formula & symmetry & system & theory & remark & result & expt. \\
\hline
Au6InSb & Pmm2 & +1.5% uniaxial strain along [100] & PBEsol & doubtful: the k-mesh, or the interpolation on it, may be too coarse & density of states N(E) averaged over approximately EF ± 0.2 eV 0.301 states/eV per atom & - \\
β′-MoO3 & P21/c & at 4.5 GPa & PBEsol & - & volume 12.0 Å³ per atom & MoO3 (P21/c) at ambient pressure: volume = 13.34 Å³/atom (diffraction) \\
Nb2IrGa3 & R-3m & - & HSEsol & - & density of states N(E) averaged over approximately EF ± 0.2 eV 0.449 states/eV per atom & - \\
C12H20CoN2O12 & C2/m & - & rVV10 & - & volume 9.2 Å³ per atom & volume = 9.18 Å³/atom (293 K, diffraction) \\